Simulation summary

Compound; Symmetry; System; lab value; Theory; Calculated band gap [eV]
Al4Se3S; P3m1; -; -; HSE06@PBE; 1.95
Si2CGe; P3m1; +0.5% biaxial strain in the (0001) plane; -; GFN1-xTB (tight binding); 0.00
Zn5S4Se; R3m; -2% uniaxial strain along [0001]; -; PBEsol; 1.67
Cs2Se3; Cmc21; -; -; HSE06@PBE; 1.46
WTiO4; Cmmm; +2.4% shear strain between [100] and [001]; -; r2SCAN; 0.00
In2AlN3; I-4m2; -; -; GW (G₀W₀@PBE); 0.94
cubic SrTiO3; Pm-3m; at 4 GPa; SrTiO3 (Pm-3m) at ambient pressure: band gap = 3.2 eV (powder, photoelectrochemical photocurrent spectrum); GW (G₀W₀@PBE); 3.27
CuAlNBr; I212121; +1.6% biaxial strain in the (001) plane, other dimensions held; -; PBEsol; 0.25
WMoS4; -; two-dimensional structure, +1% uniaxial strain in its plane, at right angles to a shortest lattice vector; -; PBEsol; 0.00
GeSiO4; Cmmm; +2% uniaxial strain along [001], other dimensions held; -; HSE06@PBE; 4.52
Hf3ZrS4Se4; P3m1; -; -; GW (G₀W₀@PBE); 1.18
CsCl-type RuSi; Pm-3m; +1.2% shear strain between [001] and [110]; unstrained RuSi (P213): band gap = 0.31 eV (activated resistivity); PBE; 0.00
Sc3In2N5; I4/mmm; -; -; optB86b-vdW; 0.34
TiGeO4; Cmmm; -0.5% biaxial strain in the (010) plane; -; HSEsol; 2.82
PtNi3; Pmmm; +0.8% uniaxial strain along [010]; -; PBE; 0.00
Al2SeS; P-6m2; at 2 GPa; -; PBE+D3(BJ); 1.07
NiCu3Al3; Cm; -; -; PBEsol; 0.00
HfSi5C6; P3m1; -; -; HSE06@PBE; 1.91
RbF; F-43m; -; RbF (phase not stated): band gap = 10.3 eV (single crystal, direct); PBE+D3(BJ); 4.67
GaSc3O6; Cm; -; -; r2SCAN; 4.24
ZrTiO4; P21; -3% uniaxial strain along [010]; unstrained ZrTiO4 (alloy, Pbcn): band gap = 3.65 eV (diffuse reflectance at room temperature); PBE; 2.66
RhPt; R-3m; -0.8% biaxial strain in the (0001) plane; -; PBE; 0.00
CuNi3Al4; P4/mmm; -; -; AM05; 0.00
SrCaO2; R-3m; +2.4% uniaxial strain along [0001], other dimensions held; -; HSE06+D4; 4.93